r2SCAN+rVV10 run on Pb4SnTe5 in R-3m, No. 166 finished: cell volume per atom = 33.7 Å³ per atom
HSE run on YAlN2 in Pna21, No. 33 finished: cell volume per atom = 13.6 Å³ per atom
r2SCAN+rVV10 run on Sm(OH)3 in P63/m finished: cell volume per atom = 9.0 Å³ per atom
r2SCAN+rVV10 run on Ag2CdGeSe4 in Pc finished: cell volume per atom = 26.0 Å³ per atom
r²SCAN run on wurtzite-stannite Cu2ZnGeS4 in Pmn21 finished: cell volume per atom = 18.5 Å³ per atom
r2SCAN+rVV10 run on Mg2Ti3O8 in P63mc, No. 186 finished: cell volume per atom = 10.8 Å³ per atom
r²SCAN run on TmAcO3 in Pnma, No. 62 finished: cell volume per atom = 15.4 Å³ per atom
r²SCAN run on In3Te2 in R-3m, No. 166 finished: cell volume per atom = 30.9 Å³ per atom
r2SCAN+rVV10 run on K3In4Bi4 in C2/m finished: cell volume per atom = 36.2 Å³ per atom
r²SCAN run on BiO(PO4) in P212121, No. 19 finished: cell volume per atom = 14.7 Å³ per atom
r²SCAN run on La8Ru3Ir2 in C2/m finished: cell volume per atom = 30.1 Å³ per atom
r²SCAN run on Ti3WMo2B4 in Amm2, No. 38 finished: cell volume per atom = 11.4 Å³ per atom
DFT-LDA run on Ti3PbC in Pm-3m, No. 221 finished: cell volume per atom = 14.7 Å³ per atom
r²SCAN run on Ag2SiO3 in P212121 finished: cell volume per atom = 13.4 Å³ per atom; vs expt.: volume = 13.35 Å³/atom (diffraction)
r²SCAN run on Zr2Se3 in C2/m, No. 12 finished: cell volume per atom = 23.2 Å³ per atom
rev-vdW-DF2 run on Ba2CuZn in P63/mmc, No. 194 finished: cell volume per atom = 36.1 Å³ per atom